{"formula": "PdPtRuTi", "sg": "Pmmm, orthorhombic", "xc": "GGA-PBEsol", "B_0 [GPa]": 253}
{"formula": "NaLaTe2", "sg": "R-3m", "xc": "GGA-PBEsol", "B_0 [GPa]": 29}
{"formula": "Ga4InRhY", "sg": "P4/mmm, tetragonal", "xc": "SevenNet-0 (machine-learned potential)", "B_0 [GPa]": 79}
{"formula": "In3BN4", "sg": "P-43m", "xc": "SevenNet-0 (machine-learned potential)", "B_0 [GPa]": 149}
{"formula": "HfWNb2C4", "sg": "Pmmm", "xc": "PET-OMat-S (machine-learned potential)", "B_0 [GPa]": 283}
{"formula": "As4Ga5N", "sg": "I-4, tetragonal", "xc": "GFN1-xTB (tight binding)", "B_0 [GPa]": 62}
{"formula": "Cd4SSeTe2", "sg": "P-42m, tetragonal", "xc": "DFT-LDA", "B_0 [GPa]": 52}
{"formula": "Al5As5GaSb", "sg": "P3m1, trigonal", "xc": "GGA-PBEsol", "B_0 [GPa]": 67}
{"formula": "BaO9Sn2Sr2Ti", "sg": "P3m1, trigonal", "xc": "HSE", "B_0 [GPa]": 173}
{"formula": "Ta2TiMo9", "sg": "Immm", "xc": "PET-OMat-S (machine-learned potential)", "B_0 [GPa]": 229}
{"formula": "PdV", "sg": "P2/m, monoclinic", "xc": "HSE", "B_0 [GPa]": 221}
{"formula": "HfSr2Te4", "sg": "Pbam, orthorhombic", "xc": "GGA-PBEsol", "B_0 [GPa]": 37}
{"formula": "NbS6Ta5", "sg": "P-31m, trigonal", "xc": "PET-OMat-S (machine-learned potential)", "B_0 [GPa]": 192}
{"formula": "SbPO4", "sg": "Cmcm", "xc": "SevenNet-l3i5 (machine-learned potential)", "B_0 [GPa]": 39, "measured": "SbPO4 (monoclinic layered, P21/m): bulk modulus = 36 GPa (300 K, high-pressure powder XRD)"}
{"formula": "AlMo3", "sg": "Cmcm, orthorhombic", "xc": "EAM (force field)", "B_0 [GPa]": 172}
{"formula": "Cl6CsHfRb", "sg": "F-43m, cubic", "xc": "GGA-PBEsol", "B_0 [GPa]": 12}
{"formula": "CrNi8V", "sg": "P4/m, tetragonal", "xc": "HSE", "B_0 [GPa]": 234}
{"formula": "F7InLu2", "sg": "Cmmm, orthorhombic", "xc": "SevenNet-0 (machine-learned potential)", "B_0 [GPa]": 74}
{"formula": "C2CoSc", "sg": "Amm2, orthorhombic", "xc": "PET-OMAD-S (machine-learned potential)", "B_0 [GPa]": 192}
{"formula": "Ag2CuO4Sb", "sg": "P1, triclinic", "xc": "SevenNet-0 (machine-learned potential)", "B_0 [GPa]": 62}
{"formula": "AuPd2Pt", "sg": "P4/mmm, tetragonal", "xc": "GGA-PBEsol", "B_0 [GPa]": 217}
{"formula": "Nb3Cu2Al", "sg": "P4/mmm", "xc": "PET-OMat-S (machine-learned potential)", "B_0 [GPa]": 153}
{"formula": "Cu2GaInS3Se", "sg": "Cm, monoclinic", "xc": "PET-OMat-S (machine-learned potential)", "B_0 [GPa]": 66}
{"formula": "CdMg2O4Zn", "sg": "P-4m2, tetragonal", "xc": "GGA-PBEsol", "B_0 [GPa]": 121}